{"formula": "Al₃GaYN₅", "sg": "Imm2, no. 44", "case": "+0.5% biaxial strain in the (100) plane", "xc": "GGA-PBEsol", "lowest optical phonon at the zone centre (negative if imaginary) [cm⁻¹]": 85.87, "mean electronic relative permittivity": 5.711, "long-wavelength refractive index (mean over directions)": 2.390}
{"formula": "CaKP", "sg": "P4/nmm, no. 129", "xc": "GGA-PBEsol", "volume [Å³/atom]": 26.3}
{"formula": "Mg₂Ca₂AsSe₂Cl", "sg": "Imm2, no. 44", "xc": "HSE06 hybrid DFT", "computed band gap [eV]": 2.35}
{"formula": "Sc6TeS12", "sg": "R-3", "xc": "SevenNet-0 (machine-learned potential)", "shear modulus (Hill average) [GPa]": 22.81, "Young's modulus (Hill average) [GPa]": 61.81, "elastic constant C11 [GPa]": 105.0, "elastic constant C12 [GPa]": 62.74, "elastic constant C13 [GPa]": 54.12, "elastic constant C33 [GPa]": 89.64}
{"formula": "K₃HCl₂", "sg": "P3̄m1, no. 164", "case": "on the lattice of Rb3HCl2", "xc": "HSE06 hybrid DFT", "computed smallest direct gap [eV]": 4.719}
{"formula": "NbTi₂Ge₃", "sg": "P6̄m2, no. 187", "xc": "MS0", "density of states within about 0.2 eV of the Fermi level [states/eV per atom]": 0.501}
{"formula": "Ca2CuZn6", "sg": "P-3m1", "xc": "optB88-vdW", "remark": "doubtful", "density of states within about 0.2 eV of the Fermi level [states/eV per atom]": 0.427}
{"formula": "PdFe₇", "sg": "Im3̄m, no. 229", "xc": "SevenNet-0 (machine-learned potential)", "energy of formation [eV/atom]": -0.04}
{"formula": "KCl₂F", "sg": "P4/mmm, no. 123", "xc": "DFT-LDA", "lowest optical phonon at the zone centre (negative if imaginary) [cm⁻¹]": 60.76, "mean electronic relative permittivity": 3.383, "long-wavelength refractive index (mean over directions)": 1.839, "birefringence (extraordinary less ordinary index)": 0.871}
{"formula": "Mg₃LiKO₄", "sg": "Cm, no. 8", "xc": "DFT-LDA", "energy of formation [eV/atom]": -2.68}
{"formula": "AuNa₂Br", "sg": "Fm3̄m, no. 225", "xc": "vdW-DF-cx", "energy of formation [eV/atom]": -0.90}
{"formula": "Sn₂Ag", "sg": "I4/mcm, no. 140", "xc": "GGA-PBEsol", "resistivity from phonons at 300 K (in the basal plane) [μΩ cm]": 18.91, "resistivity from phonons at 300 K (along c) [μΩ cm]": 17.64, "electron-phonon coupling constant λ": 0.844, "electrons' mean free path at 300 K [nm]": 6.023}
{"formula": "Au₃PdSc₂", "sg": "P4mm, no. 99", "xc": "GGA-PBEsol", "remark": "without LO-TO splitting", "top optical phonon [cm-1]": 246}
{"formula": "PdSi2", "sg": "Fm-3m", "xc": "r2SCAN meta-GGA", "density of states within about 0.4 eV of the Fermi level [states/eV per atom]": 0.270}
{"formula": "SnGaMn", "sg": "I4mm, no. 107", "case": "+1.5% biaxial strain in the (001) plane, other dimensions held", "xc": "LDA (VWN)", "net moment [μB/atom]": 0.00}
{"formula": "In₂Cu₂Co", "sg": "P3m1, no. 156", "case": "at 16 GPa", "xc": "mBEEF", "net moment [μB/atom]": 0.27}
{"formula": "Pd₃Co", "sg": "P4/mmm, no. 123", "case": "-1% biaxial strain in the (001) plane", "xc": "GGA-PBEsol", "lattice constant a [Å]": 2.670, "lattice constant c [Å]": 7.610, "density [g/cm³]": 11.58, "mean distance to the nearest neighbour [Å]": 2.603, "shortest distance from Co to its first shell of neighbours [Å]": 2.581, "longest distance from Co to its first shell of neighbours [Å]": 2.670}
{"formula": "Hf2Mo", "sg": "P4/mmm", "xc": "GGA-PBEsol", "computed band gap [eV]": 0.00}
{"formula": "Zr₂GeC", "sg": "R3̄m, no. 166", "xc": "GGA-PBEsol", "lowest optical phonon at the zone centre (negative if imaginary) [cm⁻¹]": 124.8}
{"formula": "SrCuPb", "sg": "I41md", "case": "on the lattice of SrCuGe", "xc": "HSE06 hybrid DFT", "computed band gap [eV]": 0.00}
{"formula": "GaAlBaSe₄", "sg": "Ama2, no. 40", "xc": "r2SCAN meta-GGA", "volume [Å³/atom]": 29.3}
{"formula": "MnCo3Ga4", "sg": "P4/mmm", "case": "+3% uniaxial strain along [001]", "xc": "r2SCAN meta-GGA", "volume [Å³/atom]": 12.2}
{"formula": "scheelite-type VLuO₄", "sg": "I4₁/a, no. 88", "case": "+2.4% biaxial strain in the (110) plane", "xc": "r2SCAN meta-GGA", "volume [Å³/atom]": 11.6, "experiment": "unstrained VLuO4 (I41/amd): volume 12.80 Å³/atom (298 K, diffraction)"}
{"formula": "AlPtSr₂", "sg": "R3m, no. 160", "xc": "HSE06 hybrid DFT", "volume [Å³/atom]": 34.3}
{"formula": "MgNiRuZr", "sg": "F4̄3m, no. 216", "xc": "GGA-PBEsol", "elastic constant C44 [GPa]": 73.06, "Drude plasma energy (mean over directions) [eV]": 2.886, "resistivity times mean free path, ρλ (mean over directions) [10⁻¹⁶ Ω m²]": 22.60, "Poisson's ratio (Hill average)": 0.318, "longitudinal speed of sound in a polycrystal [km/s]": 5.568, "transverse speed of sound in a polycrystal [km/s]": 2.876}
{"formula": "SnSi₂Ge₂", "sg": "Cm, no. 8", "xc": "PET-OMAD-S (machine-learned potential)", "volume [Å³/atom]": 23.6}
{"formula": "delafossite CuInO2", "sg": "R-3m", "case": "+3.6% shear strain between [11-20] and [1-100]", "xc": "DFT-LDA", "remark": "without LO-TO splitting", "top optical phonon [cm-1]": 676, "experiment": "unstrained CuInO2 (3-layer polytype, R-3m): highest zone-centre phonon 678 cm⁻¹ (powder, Raman)"}
{"formula": "Sr2CaSnSe4", "sg": "P2/m", "xc": "GGA-PBEsol", "bulk modulus [GPa]": 49}
{"formula": "AgY₂Li", "sg": "P4/mmm, no. 123", "xc": "r2SCAN+SOC", "volume [Å³/atom]": 24.8}
{"formula": "ScGe2", "sg": "Cmcm", "xc": "HSE12s", "lowest optical phonon at the zone centre (negative if imaginary) [cm⁻¹]": 87.83}
{"formula": "Nb2MoSi6", "sg": "C222", "xc": "r2SCAN meta-GGA", "density of states within about 0.2 eV of the Fermi level [states/eV per atom]": 0.301, "shear modulus (Hill average) [GPa]": 157.1, "Young's modulus (Hill average) [GPa]": 371.4, "Poisson's ratio (Hill average)": 0.182, "longitudinal speed of sound in a polycrystal [km/s]": 8.292, "transverse speed of sound in a polycrystal [km/s]": 5.168}
{"formula": "AlCo₄Nb", "sg": "F4̄3m, no. 216", "xc": "SG4", "remark": "without LO-TO splitting", "top optical phonon [cm-1]": 408}